[BEEF-vdW] RbFeMo2O8 (rubidium iron molybdate) (No. 164): lattice constant a = 5.774 Å, lattice constant c = 7.863 Å [experimental value: a = 5.69, c = 7.48 Å]
[MACE-MPA-0 (a learned potential that was trained on PBE), at its own relaxed structure and not DFT's] A15 IrV3: volume = 13 Å³ per atom [experimental value: volume 13.70 Å³/atom (diffraction)]
[r2SCAN+U+rVV10] Cl2Cu3H6MgO6 (No. 164): calculated band gap = 2.1 eV
[r2SCAN] CrSi (P213): spin moment of Cr = 2.04 μB
[PBE+D3] LiI (lithium iodide) (No. 225): isotropic shear modulus = 17.0 GPa, isotropic Young's modulus = 41.4 GPa, isotropic Poisson's ratio = 0.217, elastic constant C11 = 46.9 GPa, elastic constant C12 = 13.1 GPa, elastic constant C13 = 13.1 GPa [experimental value: shear modulus 10.89 GPa (rock salt, single crystal, 295 K, Hill average of single-crystal constants, ultrasonic pulse), Young's modulus 27.45 GPa (NaCl structure, polycrystal, 298 K, Voigt-Reuss-Hill average of single-crystal constants, from single-crystal elastic constants), Poisson's ratio 0.261 (rock salt, single crystal, 295 K, Hill average of single-crystal constants, ultrasonic pulse), C11 28.5 GPa (NaCl type, 298 K, adiabatic), C12 14 GPa (rock salt, single crystal)]
[B3LYP] tetragonal Fe2B (I4/mcm): spin moment of Fe = 2.66 μB [experimental value: ordered moment 1.9 μB (tetragonal CuAl2-type, for Fe)]
[G0W0@r2SCAN] alpha-germanium selenide, cell and ions relaxed in r2SCAN+rVV10: calculated least direct gap = 1.53 eV [experimental value: smallest direct gap 1.21 eV (orthorhombic layered, 300 K, photoreflectance)]
[CAM-B3LYP] pyrite FeS2 (Pa-3), on the r2SCAN structure: calculated least direct gap = 5.42 eV
[PBE+D3] ω-tungsten diboride: isotropic shear modulus = 237 GPa, isotropic Young's modulus = 576 GPa, isotropic Poisson's ratio = 0.216, elastic constant C11 = 620 GPa, elastic constant C12 = 153 GPa, elastic constant C13 = 199 GPa
[HSEsol] demicheleite-(I) (bismuth sulfoiodide): formation energy = -0.5 eV per atom [experimental value: formation enthalpy -0.4018 eV/atom (powder, 298 K, decomposition pressure measurements)]
[vdW-DF2] alpha-Sn (Fd-3m): lattice constant a = 6.873 Å [experimental value: a = 6.49 Å (293 K, semiconducting tin)]
[BLYP] wurtzite-stannite copper cadmium germanium sulfide: volume = 22 Å³ per atom [experimental value: volume 19.85 Å³/atom (diffraction)]
[r2SCANh] BaGa2O8Si2 (No. 15): formation energy = -2.8 eV per atom
[optB88-vdW] ordoñezite (zinc antimonate): calculated least direct gap = 0.62 eV [experimental value: band gap 3.35 eV (powder, UV-vis diffuse reflectance)]
[rVV10] CuAs2O4 (copper(II) metaarsenite) (No. 135) (remark: in its own antiferromagnetic order): net magnetic moment = 0.0 μB per atom [experimental value: net moment 0.15 μB/atom (at 1.85 K, by SQUID magnetometry, on randomly oriented crystals)]
[BEEF-vdW] skutterudite cobalt triantimonide: elastic constant C33 = 167 GPa, elastic constant C44 = 46.9 GPa, elastic constant C66 = 46.9 GPa
[HSEsol] B11Li6O22Rb5 (No. 5): calculated band gap = 6.1 eV
[SCAN] NaCl-type yttrium antimonide: volume = 30 Å³ per atom [experimental value: volume 29.28 Å³/atom (diffraction)]
[r2SCAN0] CrSb2 (chromium diantimonide) (No. 58): formation energy = -0.2 eV per atom
[optB86b-vdW] ReB4 (P63/mmc): formation energy = -0.2 eV per atom
[QSGW] cubic boron arsenide (No. 216), structure from r2SCAN relaxation: calculated band gap = 2.2 eV [experimental value: band gap 1.82 eV (zincblende)]
[LDA] Ga3Sc5 (No. 193): net magnetic moment = 0.0 μB per atom
[optB88-vdW] cubic barium fluoride (No. 225): elastic constant C33 = 92.1 GPa, elastic constant C44 = 24.8 GPa, elastic constant C66 = 24.8 GPa [experimental value: C44 25.68 GPa (single crystal, 298 K)]
[PBEsol] B1 praseodymium arsenide: lattice constant a = 6.005 Å [experimental value: a = 6.009 Å (NaCl type)]